Calculated properties

| formula | symmetry | functional | result | observed |
|---|---|---|---|---|
| BiTeI | P3m1 | DFT-PBE | ΔE_f -0.4 eV per atom | formation enthalpy -82.58 kJ/mol (298 K, EMF data of Aliev and Babanly 2008) |
| Gd(OH)3 | R3c | r²SCAN+rVV10 | theoretical density 4.55 g/cm^3; formation energy ΔE_cp relative to the most competing phases 114 meV atom⁻¹; cohesive energy per atom 4.83 eV per atom | Gd(OH)3 (P63/m): density 5.56 g/cm³ |
| Li2CeSe3 | Cmmm | r²SCAN+rVV10 | theoretical density 4.39 g/cm^3; formation energy ΔE_cp relative to the most competing phases 63 meV atom⁻¹; cohesive energy per atom 4.22 eV per atom | - |
| WCl5 | C2/c | a test of r²SCAN+U+rVV10's magnetic order (no splitting calculated) | mean altermagnetic spin-splitting energy calculated with the HSE06 hybrid functional 0.000 eV | - |